First-principles data

Ru5NiAl6 [P4/mmm] was studied in r2SCAN+rVV10, where its density of states within about 0.4 eV of the Fermi energy equals 0.602 states/eV per atom.

Within SOGGA, a (001) slab of PtSbSe [#198] (d_slab = 12.7 Å) (remark: doubtful: it includes the strain energy of another functional's geometry) is found to have a surface energy γ of 0.60 J m-2.

P substituting for O (site 2 of 3) in GeO2 [Ama2] (1 in 24) was studied in PBEsol, where its substitutional energy equals 4.14 eV.

A (100) slab of Tl2ZnSiTe4 [#121] (d_slab = 8.3 Å) was studied in LDA (remark: doubtful: it includes the strain energy of another functional's geometry), where its surface energy γ equals 0.26 J m-2.

Fe substituting for Cr in La2Cr2C3 [#12] (substituted fraction x = 1/8) was studied in mBEEF, where its density of states within about 0.4 eV of the Fermi energy equals 0.661 states/eV per atom.

A neutral S vacancy (next to 1 Cd, 1 Mg and 2 Zn) in Mg2CdZn3S6 [Cm] (48-atom cell, from the pure elements) was studied in MACE-MPA-0 (machine-learned potential), where its formation energy E_f equals 3.31 eV.

Within HSE06+D3(BJ), HfSbS4 [#12] is found to have a theoretical bandgap of 0.00 eV.

Ag6Al [R-3] was studied in PET-OMat-S (machine-learned potential), where its atomic volume equals 17.4 Å^3/atom.

Within PBEsol, CaAuAl [P31m] is found to have a density of states within about 0.4 eV of the Fermi energy of 0.536 states/eV per atom.

A (100) slab of LaRhSn3 [#107] (d_slab = 7.1 Å) was studied in PBEsol, where its E_vac − E_F equals 4.11 eV.

NiCuSn2 [Pmma] was studied in r2SCAN, where its lattice parameter a equals 5.018 Å, its lattice constant b equals 4.030 Å and its cell length c equals 7.121 Å.

Within rev-vdW-DF2, a (10-10) slab of NiAs-type cobaltous sulfide (d_slab = 5.7 Å) is found to have a density of states within about 0.2 eV of the Fermi energy of 1.081 states/eV per atom.

A (10-10) slab of Mg4AuZn3 [#166] (d_slab = 4.0 Å) was studied in HSE06, where its theoretical bandgap equals 0.00 eV.

orthorhombic AgCNS was studied in r2SCAN (remark: doubtful), where its cell length c equals 4.148 Å. In experiments on it, a = 7.043, b = 11.219, c = 4.083 Å (diffraction, on the paper's own axes).

Zr6In4AlGa [#139] was studied in TM, where its atomic volume equals 20.6 Å^3/atom.

Within MACE-MPA-0 (machine-learned potential), MoSi3C4 [#42] is found to have an atomic volume of 11.3 Å^3/atom.